We ran HSE06@PBE on MoSSe (space group P-3m1) and found that its calculated lowest direct bandgap is 2.200 eV. We ran GGA-PBEsol on a (11-20)-oriented surface of LaSr (space group P-6m2) (7.7 Å film) and found that its mean nearest-neighbor separation is 3.535 Å, its slab thickness between the outermost nuclei is 6.372 Å and its shortest interatomic contact is 3.242 Å. When Cu replacing Pd in BeF6Pd (space group R-3) (1 in 4) is calculated with GGA-PBE, the substitution energy is 1.19 eV. When a (0001)-oriented surface of rhombohedral In2O3 (4.9 Å film) is calculated with HSE06@PBE, the calculated band-gap energy is 2.66 eV. Experiment gives bulk In2O3 (corundum type, R-3c) a band gap of 3.0 eV (approximate). When a sheet of InBr3 (space group C2/m) (1 layer) is calculated with r2SCAN+D3(BJ) (remark: doubtful), the hole effective mass (harmonic mean over directions) is 0.966 m0. We ran LDA on Bi replacing Ru in O4RuZr (space group Cmmm) (1 in 4) (remark: doubtful: it includes the strain energy of another functional's geometry) and found that its substitution energy is -0.23 eV. When a (11-20)-oriented surface of PbSeSnTe (space group R3m) (8.8 Å film) is calculated with r²SCAN (remark: doubtful: it includes the strain energy of another functional's geometry), the surface energy γ is 0.25 J m-2. We ran GGA-PBE on Al4As3Sb (space group Pmm2) and found that its lattice constant a is 4.143 Å, its lattice constant b is 8.295 Å, its lattice parameter c is 5.842 Å, its density ρ is 3.759 g/cm³, its mean nearest-neighbor separation is 2.510 Å and its average distance from As to its 4 nearest neighbors is 2.500 Å. When Cd replacing Al (site 2 of 3) in Al5Mo (space group P6322) (1 in 30) is calculated with r²SCAN, the lattice constant a is 4.896 Å, the lattice parameter c is 8.839 Å, the mean dopant–neighbour distance over the 12 closest atoms is 2.830 Å and the change in average atomic volume is 1.278 %. When a (001)-oriented surface of N5Ti4Zr (space group Immm) (22.9 Å film) is calculated with GGA-PBE, the density of states N(E) averaged over approximately E_F ± 0.2 eV is 0.457 states/eV per atom. We ran GGA-PBE on a (100)-oriented surface of Au4F3N3 (space group C2) (17.9 Å film) and found that its E_vac − E_CBM is 5.83 eV. We ran PET-MAD-S 1.6 (machine-learned potential) on a (010)-oriented surface of NbP2Ta (space group Imm2) (5.0 Å film) and found that its surface energy γ is 2.82 J m-2. When a (11-20)-oriented surface of HfZr (space group P-6m2) (6.3 Å film) is calculated with GGA-PBEsol, the mean nearest-neighbor separation is 2.976 Å, the slab thickness between the outermost nuclei is 4.459 Å and the shortest interatomic contact is 2.970 Å. When Au2SO4 (space group Fddd) is calculated with MACE-MPA-0+D3(BJ) (machine-learned potential), the heat of formation is -0.77 eV atom⁻¹. When a neutral Sn-site vacancy in a sheet of OSn (36-atom cell) is calculated with HSE06+D3(BJ) (remark: doubtful: this k-mesh is coarse for a metal), the WF is 5.65 eV. We ran GGA-PBE on a (001)-oriented surface of LiNiO2 (space group I41/amd) (8.3 Å film) and found that its WF is 4.86 eV. We ran GGA-PBE on a neutral C vacancy (site 3 of 3) in Si5C3Ge2 (space group Cm) (30-atom cell) and found that its average nearest-neighbor outward relaxation at the defect site is -0.257 Å and its max. displacement of host atoms is 1.335 Å. When NbN (space group Fm-3m) is calculated with LDA, the density of states N(E) averaged over approximately E_F ± 0.4 eV is 0.544 states/eV per atom. When Ge2N4Si (space group I-42d) is calculated with HSE06, the calculated largest E_g near the Fermi energy is 4.220 eV and the calculated occupied-unoccupied gap is 4.220 eV. We ran r²SCAN on a neutral Al-site vacancy in AlAs2Ga2Sb (space group Imm2) (30-atom cell, from the pure elements) and found that its ΔE_f is 2.76 eV. When a neutral I antisite on the Bi site in AgAsBiI (space group R3m) (28-atom cell) is calculated with PW91, the calculated largest E_g near the Fermi energy is 0.225 eV and the calculated occupied-unoccupied gap is 0.151 eV. When CGe4Si2Sn3 (space group Imm2) is calculated with PET-OMAD-S (machine-learned potential), the volume per atom is 22.2 Å³/atom. We ran GGA-PBE on GeTe4Zr (space group Cmc21) and found that its lattice constant a is 4.033 Å, its lattice constant b is 17.12 Å, its lattice parameter c is 11.12 Å, its density ρ is 5.835 g/cm³, its mean nearest-neighbor separation is 2.767 Å and its shortest interatomic contact is 2.719 Å. In the lab, GeTe4Zr (Cmc21) shows a = 3.979, b = 15.93, c = 10.996 Å (150 K, diffraction, on the paper's own axes). We ran MACE-MPA-0+D3(BJ) (machine-learned potential) on the (10-10) surface of wurtzite CdTe (space group P63mc) (4.0 Å film) and found that its surface energy γ is 0.29 J m-2. When Li replacing Cu in AgCuIn4 (space group I422) (1 in 4) is calculated with r²SCAN, the density of states N(E) averaged over approximately E_F ± 0.4 eV is 0.360 states/eV per atom. We ran HSE06@PBE on a (100)-oriented surface of MgNbO6Ta (space group P42nm) (9.5 Å film) and found that its VBM depth below vacuum is 9.16 eV. When Cd3Pb3SSe2Te3 (space group Cm) is calculated with GGA-PBEsol (remark: doubtful: it includes the strain energy of another functional's geometry), the heat of formation is -0.37 eV atom⁻¹. We ran GGA-PBE on GeSi7 (space group R3) and found that its density of states N(E) averaged over approximately E_F ± 0.4 eV is 0.119 states/eV per atom. We ran GGA-PBEsol on SrPdPt (space group Imma) and found that its heat of formation is -0.72 eV atom⁻¹. We ran r²SCAN on Ga replacing Zn (site 3 of 3) in Hg2MgS6Zn3 (space group Cm) (1 in 6) and found that its substitution energy is 1.31 eV. We ran GGA-PBE on NiRu (space group P4/mmm) and found that its heat of formation is 0.16 eV atom⁻¹. When Ga replacing Si in B20 NiSi (space group P213) (1 in 16) is calculated with r²SCAN (remark: doubtful: the average over energy may be far from the value at the Fermi level itself, and can even change the other way), the density of states N(E) averaged over approximately E_F ± 0.4 eV is 0.332 states/eV per atom.